Simulation summary

chlorargyrite (silver monochloride), +3% biaxial strain in the (110) plane
functional: PBE
volume: 22.4 Å³ per atom
expt.: unstrained AgCl (Fm-3m): volume 21.33 Å³/atom (diffraction)

W2S3Se [P3m1, no. 156]
functional: GFN1-xTB (tight binding)
volume: 17.4 Å³ per atom

HfSnO4 [I4_1/a, no. 88]
functional: PBEsol
volume: 11.2 Å³ per atom

MgZnO2 [R-3m, no. 166], -0.5% biaxial strain in the (0001) plane
functional: PBE
volume: 9.9 Å³ per atom

chromic oxide (Cr2O3) [R-3c, no. 167], +0.5% biaxial strain in the (0001) plane
functional: PET-OMat-S (machine-learned potential)
volume: 10.4 Å³ per atom
expt.: unstrained Cr2O3 (R-3c): volume 9.64 Å³/atom (298 K, diffraction)

MgZnTe2 [R3m, no. 160]
functional: SevenNet-l3i5 (machine-learned potential)
volume: 32.1 Å³ per atom

Ti4WC5 [R-3m]
functional: PBE
volume: 10.2 Å³ per atom

Nd2Co14Sn3 [R3m, no. 160]
functional: PBE
volume: 14.7 Å³ per atom

LiMnAs [P4/nmm, no. 129]
functional: SevenNet-l3i5 (machine-learned potential)
volume: 14.7 Å³ per atom

MnCo [P-6m2, no. 187], -3% uniaxial strain along [0001]
functional: PET-MAD-S 1.6 (machine-learned potential)
volume: 10.0 Å³ per atom

vanadium trichloride (VCl3) [R-3, no. 148], at 6 GPa
functional: PBE+D3(BJ)
volume: 18.6 Å³ per atom
expt.: VCl3 (R-3) at ambient pressure: volume 22.62 Å³/atom (diffraction)

KYZr2O6 [P4/mmm]
functional: MACE-MPA-0 (machine-learned potential)
volume: 14.2 Å³ per atom

SnSSe [P3m1, no. 156], P3m1 order with 10% unlike pairs
functional: LDA
volume: 23.0 Å³ per atom

Bi2SbTe3 [P3m1, no. 156], -1% biaxial strain in the (0001) plane
functional: PET-OMAD-S+D3(BJ) (machine-learned potential)
volume: 30.6 Å³ per atom

BaSrZr2O6 [Amm2], +2.4% biaxial strain in the (001) plane
functional: SevenNet-0 (machine-learned potential)
volume: 15.6 Å³ per atom

Zr3MoN2 [Imm2, no. 44]
functional: LDA
volume: 14.7 Å³ per atom

beta-gallium monoselenide, +1% biaxial strain in the (0001) plane
functional: LDA
volume: 23.9 Å³ per atom
expt.: unstrained GaSe (P63/mmc): volume 24.13 Å³/atom (diffraction)

Au3CdSn [P3m1]
functional: LDA
volume: 19.9 Å³ per atom

In2Ga3As5 [Imm2, no. 44], -1.6% biaxial strain in the (001) plane
functional: PET-OMAD-S (machine-learned potential)
volume: 24.4 Å³ per atom

Ni2In3 [P-3m1, no. 164]
functional: PBEsol
volume: 17.3 Å³ per atom
expt.: volume 17.65 Å³/atom (diffraction)

BiSbSe3 [R3m, no. 160]
functional: PBE+D3(BJ)
volume: 27.2 Å³ per atom

scandium orthoaluminate (ScAlO3) [R3m, no. 160], -1% uniaxial strain along [11-20]
functional: rigid-ion Morse (force field)
volume: 10.3 Å³ per atom
expt.: unstrained ScAlO3 (Pnma): volume 9.30 Å³/atom (283 K, diffraction)

silicon(IV) sulfide (SiS2) [C2, no. 5]
functional: PBEsol
volume: 25.6 Å³ per atom
expt.: SiS2 (I-42d): volume 21.34 Å³/atom (diffraction)

rock-salt zirconium(III) nitride
functional: LDA
volume: 11.6 Å³ per atom
expt.: volume 11.99 Å³/atom (diffraction)

Ge3C [C2/m, no. 12], -1% biaxial strain in the (010) plane
functional: SevenNet-0 (machine-learned potential)
volume: 17.2 Å³ per atom

Ag4BN2Cl [P4/mmm, no. 123]
functional: PET-OMAD-S (machine-learned potential)
volume: 15.4 Å³ per atom

Fe5B2Ge [I4/mcm, no. 140]
functional: PBE
volume: 10.3 Å³ per atom

InGaAs2 [R-3m, no. 166]
functional: PBE
volume: 21.7 Å³ per atom

NbMoSe4 [P-6m2]
functional: GFN1-xTB (tight binding)
volume: 18.8 Å³ per atom

Ga2O3 [Pbcn], +1.2% biaxial strain in the (001) plane
functional: SevenNet-0 (machine-learned potential)
volume: 9.9 Å³ per atom
expt.: unstrained Ga2O3 (C2/m): volume 10.44 Å³/atom (273 K, diffraction)

MgZn2O3 [Cm, no. 8]
functional: MACE-MPA-0+D3(BJ) (machine-learned potential)
volume: 12.0 Å³ per atom

Cd2Ga2O5 [P-3m1, no. 164], at 6 GPa
functional: LDA
volume: 10.6 Å³ per atom